1. 4H-Ag(11-20) surface, t_film = 4.3 Å: PBEsol calculated energy gap 0.00 eV [experimental value: bulk Ag (Fm-3m): band gap = 0 eV (a metal, no gap)]
2. V3B2 (space group P4/mbm), Cu substituting for V (6-fold site), 8.33% Cu: MS-PBEl DOS within ~0.4 eV of E_F 0.478 states/eV per atom
3. cubic ScN, Zr-on-Sc substitution, sublattice concentration 1/16: r2SCAN lattice constant a 4.513 Å, average distance from the dopant site to its 6 nearest neighbors 2.238 Å, per-atom volume change ΔV/V_0 0.217 %
4. ZnSc6Te2(10-10) surface (space group P-62m), t_film = 13.3 Å: PBEsol E_vac − E_F 3.52 eV
5. CdPb5Se3Te3 (space group P3m1): AM05 calculated maximum bandgap in the neighbourhood of the Fermi energy 0.560 eV, calculated energy of the lowest unoccupied state relative to the highest occupied state 0.560 eV
6. kesterite ZnCu2GeTe4, Pd-on-Cu substitution (site 2 of 2), sublattice concentration 1/8: PBEsol calculated energy of the lowest unoccupied state relative to the highest occupied state 0.000 eV
7. AuAgCs8Br6 (space group Immm): PBEsol atomic volume 46.7 Å3/atom
8. YAcNa2Se4 (space group P2/m), Pb-on-Na substitution (site 1 of 2), sublattice concentration 1/8: rSCAN calculated maximum bandgap in the neighbourhood of the Fermi energy 2.360 eV, calculated energy of the lowest unoccupied state relative to the highest occupied state 0.000 eV
9. Zn2Mg2STe3 (space group Pm), neutral Zn vacancy defect (site 2 of 2), supercell size: 32 atoms, reference: pure elements: r2SCAN E_f 3.10 eV
10. Sn2SrSe3(10-10) surface (space group P-3m1), t_film = 3.7 Å: GW (G0W0@r2SCAN) calculated lowest direct bandgap 2.134 eV
11. Fe6B2Si (space group Immm), Mn-on-Fe substitution (10-fold site), sublattice concentration 1/24: PBEsol (remark: doubtful: the cells may be in different spin or electronic states, so their differences needn't come from the stated change) DOS within ~0.4 eV of E_F 1.018 states/eV per atom, spin polarization near E_F -6.52 %, net spin magnetization integrated over the cell 27.33 μB, maximum local spin moment 1.797 μB
12. NbSiC2 (space group Pmn2_1): OFR2 DOS within ~0.4 eV of E_F 0.445 states/eV per atom
13. YTi3Pd12 (space group P4/mmm), neutral Pd vacancy (site 2 of 5), 32-atom cell, from the pure elements: MACE-MPA-0 (machine-learned potential) E_f 2.14 eV
14. BiIn2Ti5 (space group I4/mmm): r2SCAN+rVV10 atomic volume 18.6 Å3/atom
15. Ga3MnCa3Ge2(10-10) surface (space group P-62m), t_film = 18.1 Å: HSE06 DOS within ~0.2 eV of E_F 0.276 states/eV per atom, spin polarization near E_F -26.09 %, maximum local spin moment 4.360 μB
16. RhAgF4 (space group P2_1/c), neutral Ag-on-Rh antisite, 24-atom simulation cell: HSE06 calculated maximum bandgap in the neighbourhood of the Fermi energy 1.513 eV, calculated energy of the lowest unoccupied state relative to the highest occupied state 0.000 eV, net spin magnetization integrated over the cell 2 μB, maximum local spin moment 0.564 μB
17. ordered BaIn3.5Al0.5 (space group P-4m2), neutral In vacancy defect (site 3 of 5), supercell size: 30 atoms, reference: pure elements: SOGGA11 (remark: doubtful: it includes the strain energy of another functional's geometry) E_f 0.39 eV
18. famatinite Cu3SbS4, Ga-on-Cu substitution (site 2 of 2), sublattice concentration 1/12: HSE06 DOS within ~0.4 eV of E_F 0.228 states/eV per atom
19. Ti2Hf2Se5Te3 (space group Pm), freestanding sheet, 2 monolayers: LDA (remark: doubtful) E_vac − E_F 5.26 eV
20. SnGeSSe3 (space group P3m1), neutral Ge-on-Sn antisite (next to 3 S and 3 Se), supercell size: 36 atoms, reference: pure elements: rVV10 (remark: doubtful: it relaxed to a cell whose proportions differ from the given one's by over 8%) E_f 0.71 eV
21. AgPtLa2Mg4(010) surface (space group Amm2), t_film = 8.8 Å: HSE06 (remark: doubtful: it includes the strain energy of another functional's geometry) surface formation energy 0.94 J m⁻²
22. ordered Zn0.2Cd0.8Se (space group I-4): mBJ calculated energy gap 2.02 eV
23. In3NPSb (space group Cm): HSEsol calculated energy gap 0.00 eV
24. NbAu2 (space group P6/mmm), Cd substituting for Nb, 1 in 9: HSE06 DOS within ~0.4 eV of E_F 0.314 states/eV per atom
25. Ti2Co3NiAl10 (space group Amm2): EAM (force field) (remark: doubtful: it relaxed to a cell whose proportions differ from the given one's by over 8%) shear modulus (VRH average) 35.29 GPa, Young's modulus (Voigt–Reuss–Hill average) 91.58 GPa, maximum phonon frequency at Γ (simulation cell) 325.9 cm⁻¹, alloy formation enthalpy from the I4/mmm parent compounds TiNi2Al5 and TiCo2Al5 0.18 meV/atom, Voigt-Reuss-Hill Poisson ratio ν_VRH 0.298, polycrystalline P-wave velocity 5.496 km/s
26. Tl2Li4ICl5 (space group I-42m): PBEsol one-third of the trace of the high-frequency dielectric tensor 3.639, mean long-wavelength refractive index 1.907, birefringence n_∥ − n_⊥ relative to the optic axis -0.063
27. GaYGe(11-20) surface (space group P3m1), t_film = 4.1 Å: r2SCAN+D3(BJ)-ATM calculated energy gap 0.00 eV
28. Zn3CuNb2 (space group P6_3/mmc): HSE06 DOS within ~0.4 eV of E_F 0.645 states/eV per atom
29. Ni5Ge2 (space group Cccm), neutral Ge vacancy defect, 28-atom simulation cell: LDA DOS within ~0.4 eV of E_F 0.848 states/eV per atom
30. zinc-blende HgTe, Zr-on-Hg substitution, sublattice concentration 1/16: PBEsol+SOC (remark: doubtful: the moment doesn't fit the electron count, so bands are partly filled on this k-mesh) net spin magnetization integrated over the cell 0.997 μB, maximum local spin moment 0.503 μB, largest single-atom μ_orb (magnitude) 0.016 μB
31. Ga2InMg9 (space group P4/mmm): HSE06 DOS within ~0.4 eV of E_F 0.346 states/eV per atom
32. TaAg5Pt3 (space group Imm2): PBEsol E_f -0.09 eV/atom